[r2SCAN] Ruddlesden-Popper TiSr₂O₄, [110], [001] shear strain component = +1.2%: lowest optical phonon at the zone centre (negative if imaginary) = 117.4 cm⁻¹, mean electronic relative permittivity = 4.549, long-wavelength refractive index (mean over directions) = 2.133 [lab value: unstrained TiSr2O4 (I4/mmm): electronic permittivity = 4.5 (powder, infrared reflectivity fit)]
[HSE06] AlRhRu (Cmcm, no. 63): theoretical band gap = 0.00 eV
[r2SCAN] AlAuI₄ (I4̄, no. 82): formation energy = -0.68 eV per atom
[TM] SiP (R3̄m, no. 166), (0001) in-plane biaxial strain of -1%: theoretical band gap = 0.54 eV [lab value: unstrained SiP (Cmc21): band gap = 1.71 eV]
[r2SCAN] In4Ga2P3Bi3 (Pmm2): volume = 29.5 Å³ per atom
[PBEsol] In₃ScCd₂O₈ (R3̄m, no. 166): static dielectric constant = 12.5
[r2SCAN] ZnCuPtSr (R3m, no. 160) (remark: doubtful): Drude plasma energy (along c) = 2.737 eV
[r2SCAN+rVV10] Pb2GeSiSe8 (C2/m): formation energy = -0.19 eV per atom
[HSE06] Cu₃K₂CsAs₂ (R3̄m, no. 166), under an applied pressure of 2 GPa: theoretical band gap = 1.85 eV
[PBEsol] Ag₃CrSe₄ (P4̄3m, no. 215): elastic constant C44 = 5.08 GPa, largest spin moment on one atom = 1.491 μB, Poisson's ratio (Hill average) = 0.363, longitudinal speed of sound in a polycrystal = 2.575 km/s, transverse speed of sound in a polycrystal = 1.194 km/s, elastic Debye temperature = 131.8 K
[r2SCAN+rVV10] PbClI (P3m1, no. 156) (remark: without LO-TO splitting): highest zone-center phonon frequency = 153 cm⁻¹
[LDA] SrPbO2 (Pmc21) (remark: doubtful: it includes the strain energy of another functional's geometry): energy of mixing from PbO and SrO in the Pbcm structure = 10.97 meV/atom